TaNO (C2/m), under biaxial strain of +2.4% in the (100) plane, other dimensions fixed / r2SCAN+SOC / theoretical band gap 2.35 eV; vs experiment: unstrained TaNO (C2/m): band gap = 2.03 eV (powder, optical)
CoCuNi2 (P2/m) / r²SCAN / theoretical band gap 0.00 eV
SrPt2Zn3 (P6/mmm), +1.12% shear strain between [11-20] and [1-100] / r2SCAN+SOC / theoretical band gap 0.00 eV
BaSiF6 (barium fluorosilicate) (R-3m), +2% strain applied along the [0001] axis / LDA / theoretical band gap 7.71 eV